With GGA-PBEsol, we obtain for PdSe in P42/m a lattice constant a of 6.716 Å, a lattice constant c of 6.914 Å, a density of 7.898 g/cm³, a mean distance to the nearest neighbour of 2.433 Å and a mean distance from Pd to its 4 nearest neighbours of 2.442 Å. Experiment gives it a = 6.73, c = 6.91 Å (B34) and a density of 7.8 g/cm³. With r²SCAN, we obtain for a scandium-for-hafnium substitution in AlB2-type HfB2 (1 in every 8 substituted) a lattice constant a of 3.135 Å, a lattice constant c of 3.480 Å, a mean distance from the doped site to its 12 nearest neighbours of 2.509 Å and a change in volume per atom of 0.140 %. With GGA-PBE, we obtain for Ta substituting for Zr (site 1 of 2) in Zr4MoC5 in R-3m (1 in 12) a lattice constant a of 3.271 Å, a lattice constant c of 39.98 Å, a mean distance from the doped site to its 6 nearest neighbours of 2.262 Å and a change in volume per atom of -0.806 %. Calculations on Sc substituting for Hf (6-fold site) in Sr2Hf7O16 in R-3 (1 in 7) with GGA-PBE yield a lattice constant a of 6.409 Å, a lattice constant c of 26.85 Å, a mean distance from the doped site to its 6 nearest neighbours of 2.138 Å and a change in volume per atom of 0.492 %. With r²SCAN, we obtain for V2Mo8Ge3Si3 in C2 a lattice constant a of 10.84 Å, a lattice constant b of 9.720 Å, a lattice constant c of 4.844 Å, a density of 8.513 g/cm³, a mean distance to the nearest neighbour of 2.522 Å and a β of the conventional cell of 116.5 °. Calculations on rhombohedral K2Sn2O3 with GGA-PBEsol yield a lattice constant a of 6.025 Å, a lattice constant c of 14.08 Å, a density of 4.092 g/cm³, a mean distance to the nearest neighbour of 2.309 Å and a mean distance from K to its 6 nearest neighbours of 2.967 Å. Experimentally, it has a = 6.001, c = 14.327 Å (rhombohedral, X-ray diffraction) and a density of 3.98 g/cm³ (rhombohedral). With GGA-PBEsol, we obtain for rock-salt CrN (remark: not the ground state) a lattice constant a of 4.053 Å. Experimentally, CrN (Fm-3m) has a = 4.14 Å (fcc metal lattice, 298 K). Calculations on BN in F-43m with GGA-PBEsol yield a lattice constant a of 3.607 Å, a density of 3.511 g/cm³, a mean distance to the nearest neighbour of 1.562 Å and a mean distance from N to its 4 nearest neighbours of 1.562 Å. Experiment gives it a = 3.612 Å (cubic) and a density of 3.5 g/cm³ (cubic (zincblende), X-ray lattice constant). Calculations on Hf substituting for W in WGeSi in I4mm (1 in 9) with GGA-PBEsol yield a lattice constant a of 3.272 Å, a lattice constant c of 8.079 Å, a mean distance from the doped site to its 10 nearest neighbours of 2.710 Å and a change in volume per atom of 1.735 %. Calculations on a (100) film of WNb (about 10 Å thick) with LDA yield a lattice constant a of 4.493 Å, a lattice constant b of 4.517 Å, a mean distance to the nearest neighbour of 2.670 Å and a height between the outermost atoms of 7.865 Å. With GGA-PBEsol, we obtain for a slab model of the (001) surface of CoRu (~12 Å thick) a lattice constant a of 2.557 Å, a lattice constant b of 9.335 Å, a mean distance to the nearest neighbour of 2.390 Å and a height between the outermost atoms of 9.890 Å. With GGA-PBEsol, we obtain for a silicon-for-aluminum substitution (site 2 of 2) in InGaAl2O6 in Cm (1 in every 6 substituted) a lattice constant a of 12.64 Å, a lattice constant b of 3.071 Å, a lattice constant c of 5.852 Å, a mean distance from the doped site to its 4 nearest neighbours of 1.661 Å and a change in volume per atom of 1.605 %. Calculations on HgZnSeSO8 in Pm with GGA-PBEsol yield a lattice constant a of 4.857 Å, a lattice constant b of 6.368 Å and a lattice constant c of 4.886 Å. With LDA, we obtain for a bismuth-for-titanium substitution in Pb2ZrTiO6 in P4mm (1 in every 4 substituted) a lattice constant a of 4.022 Å, a lattice constant c of 8.401 Å, a mean distance from the doped site to its 6 nearest neighbours of 2.174 Å and a change in volume per atom of 4.184 %. Calculations on InGaAlSb3 in Imm2 with GGA-PBEsol yield a lattice constant a of 4.439 Å, a lattice constant b of 4.445 Å and a lattice constant c of 18.71 Å. With GGA-PBEsol, we obtain for a slab model of the (010) surface of LaYO3 (~8 Å thick, indexed on the ordered crystal's axes) a lattice constant a of 5.858 Å, a lattice constant b of 6.618 Å, a mean distance to the nearest neighbour of 2.212 Å and a height between the outermost atoms of 6.055 Å. With GGA-PBEsol, we obtain for Cl substituting for N (site 1 of 3) in Ti3Hf2C2N3 in R3m (16.7% Cl) a lattice constant a of 3.120 Å, a lattice constant c of 39.65 Å, a mean distance from the doped site to its 6 nearest neighbours of 2.709 Å and a change in volume per atom of 6.487 %. Calculations on B20 RuSi with GGA-PBE yield a lattice constant a of 4.734 Å. In the lab, RuSi (P213) shows a = 4.7 Å (cubic, T^4). Calculations on a sheet of HfSTe with GGA-PBEsol yield a lattice constant a of 3.733 Å, a mean distance to the nearest neighbour of 2.637 Å, a height between the outermost atoms of 3.207 Å and a mean distance from Te to its 3 nearest neighbours of 2.877 Å. With r²SCAN, we obtain for a selenium-for-sulfur substitution (next to 5 Zr) in HfZr3Si4S4 in I4mm (1 in every 8 substituted) a lattice constant a of 5.030 Å, a lattice constant c of 16.28 Å, a mean distance from the doped site to its 5 nearest neighbours of 2.751 Å and a change in volume per atom of 1.161 %. With r²SCAN, we obtain for Li2CdPd in Fm-3m a lattice constant a of 6.202 Å. With GGA-PBEsol, we obtain for LaSi2NbO8 in I-4m2 a lattice constant a of 6.880 Å and a lattice constant c of 5.979 Å. Calculations on In2AlPSb2 in P3m1 with GGA-PBEsol yield a lattice constant a of 4.355 Å and a lattice constant c of 10.80 Å. With rev-vdW-DF2, we obtain for ZrTe5 in Cmcm a lattice constant a of 4.012 Å, a lattice constant b of 14.62 Å and a lattice constant c of 13.68 Å. Experiment gives it a = 3.987, b = 14.53, c = 13.724 Å (on the paper's own axes). With GGA-PBE, we obtain for Ni substituting for Fe in MnFe2Co in P2/m (12.5% Ni) a lattice constant a of 2.467 Å, a lattice constant b of 4.014 Å, a lattice constant c of 4.704 Å, a mean distance from the doped site to its 8 nearest neighbours of 2.474 Å and a change in volume per atom of 0.683 %. With r²SCAN+D3(BJ), we obtain for an arsenic-for-selenium substitution (site 3 of 6) in Sb4S3Se3 in Pm (16.7% As doping) a lattice constant a of 11.04 Å, a lattice constant b of 3.902 Å, a lattice constant c of 12.07 Å, a mean distance from the doped site to its 3 nearest neighbours of 2.695 Å and a change in volume per atom of -0.412 %. With GGA-PBE, we obtain for α-LiAlO2 a lattice constant a of 2.820 Å, a lattice constant c of 14.32 Å, a density of 3.329 g/cm³, a mean distance to the nearest neighbour of 1.974 Å and a shortest distance between two atoms of 1.925 Å. When LiAlO2 (R-3m) is measured, a = 2.799, c = 14.18 Å (α) and the density is 3.41 g/cm³ (α). With PBE+D3(BJ), we obtain for WMo3S4Te4 in Pm a lattice constant a of 6.029 Å, a lattice constant b of 3.307 Å, a lattice constant c of 12.50 Å and a β of the conventional cell of 95.75 °. With GGA-PBEsol, we obtain for a 2D slab of Sc2Ge2S5 a lattice constant a of 3.725 Å and a height between the outermost atoms of 12.02 Å. With GGA-PBEsol, we obtain for P substituting for As in tetragonal BaNi2As2 in I4/mmm (25% P) a lattice constant a of 4.050 Å, a lattice constant c of 11.57 Å, a mean distance from the doped site to its 4 nearest neighbours of 2.204 Å and a change in volume per atom of -1.782 %. Calculations on AlBN2 in Cm (-0.5% biaxial strain in the (001) plane, indexed on the ordered cell) with GGA-PBE yield a lattice constant a of 11.34 Å, a lattice constant b of 2.662 Å and a lattice constant c of 4.906 Å. With GGA-PBE, we obtain for SnSi6Ge7 in Cm a lattice constant a of 6.959 Å, a lattice constant b of 4.018 Å and a lattice constant c of 23.12 Å.